At the GGA-PBEsol level, CaInI3 in Cmcm, no. 63 shows a highest zone-centre vibration of the computed cell of 191.5 cm⁻¹.

At the GGA-PBEsol level, MgTiRuIr in F-43m shows a density of states within about 0.2 eV of the Fermi level of 0.703 states/eV per atom, a mean Fermi velocity of 4.417 10⁵ m/s, a shear modulus (Hill average) of 90.41 GPa, a Young's modulus (Hill average) of 235.7 GPa, an elastic constant C11 of 312.6 GPa and an elastic constant C12 of 143.2 GPa.

According to HSE06 hybrid DFT, FeSeS in Pmn21, no. 31 (sheared by +2.25% between the [010] and [001] axes) has a computed band gap of 1.81 eV.

At the HSEsol level, SrIr2In2 in I4/mmm shows a volume of 21.8 Å³ per atom.

According to GLLB-SC, BeO in I4/m, no. 87 (+1.5% equibiaxial strain in (001)) has a computed smallest direct gap of 10.14 eV. Experiment gives unstrained BeO (wurtzite, P63mc) a band gap of 10.6 eV.

At the GGA-PBEsol level, K2Na2ZrS3Se in Cm, no. 8 shows a mean electron mass of 0.67 electron masses.

At the HSE06 hybrid DFT level, BaCu2Te2 in P-3m1, no. 164 (in the SrCu2Te2 lattice) shows a computed smallest direct gap of 1.886 eV.

According to r²SCAN+rVV10, FrFeF6 in R-3m, no. 166 has a net moment of 0.38 μB per atom.

At the HSE06 hybrid DFT level, RhAgCu2 in Pmm2, no. 25 shows a density of states within about 0.2 eV of the Fermi level of 0.482 states/eV per atom and a mean Fermi velocity of 5.283 10⁵ m/s.

At the HSE06 hybrid DFT level, FeCoB2 in Imm2, no. 44 (in the FeRuB2 lattice) shows a density of states within about 0.2 eV of the Fermi level of 0.163 states/eV per atom, a spin polarisation near the Fermi level of 93.64 % and a largest spin moment on one atom of 2.193 μB.

At the DD-r²SCANH level, Sc2AlN3 in C2/c, no. 15 shows a computed band gap of 1.76 eV.

At the HSE06 hybrid DFT level, CaZnSn in C2/m, no. 12 shows an energy of formation of -0.46 eV per atom.

At the GLLB-SC level, ordered PbSnTe1.5Se0.5 in Cm, no. 8 (remark: doubtful) shows a hole mass (harmonic mean over directions) of 0.104 m_e.

At the r2SCAN meta-GGA level, HfNbC2 in R-3m, no. 166 shows a lattice constant a of 3.217 Å, a lattice constant c of 15.81 Å, a density of 10.38 g/cm³, a mean distance to the nearest neighbour of 2.267 Å, a shortest distance from C to its first shell of neighbours of 2.256 Å and a longest distance from C to its first shell of neighbours of 2.299 Å.

According to HSE06 hybrid DFT, Pb5HgSe4Te2 in P-6m2, no. 187 has a computed band gap of 0.25 eV.

According to HSE06 hybrid DFT, GdPd2In in Fm-3m, no. 225 has a net moment of 1.81 μB per atom.

According to HISS+SOC, VRu2Mg in Fm-3m (at 10 GPa) has a volume of 12.9 Å³ per atom.

According to LAK, Zr7Au in P4/mmm, no. 123 has a computed band gap of 0.00 eV.

At the MACE-MPA-0 (machine-learned potential) level, EuP2O4I in P4/mmm shows a volume of 15.5 Å³ per atom.

According to HSE06 hybrid DFT, ZrRhPtAu in Pmmm has a density of states within about 0.2 eV of the Fermi level of 0.083 states/eV per atom.

At the HSE06 hybrid DFT level, GaAl3N3P in Amm2, no. 38 (remark: without LO-TO splitting) shows a top optical phonon of 611 cm⁻¹.

According to optB86b-vdW, MnIn in P6/mmm, no. 191 (+2% axial strain in the [11-20] direction) has a net moment of 1.57 μB per atom.

At the r²SCAN+rVV10 level, Y4RuZn3 in P4/mmm, no. 123 shows a volume of 21.6 Å³ per atom.

At the AFQMC level, zinc-blende PbTe shows a bulk modulus of 25 GPa. Experiment gives PbTe (Fm-3m) a bulk modulus of 42.6 GPa (single crystal, 200 K, from single-crystal elastic constants).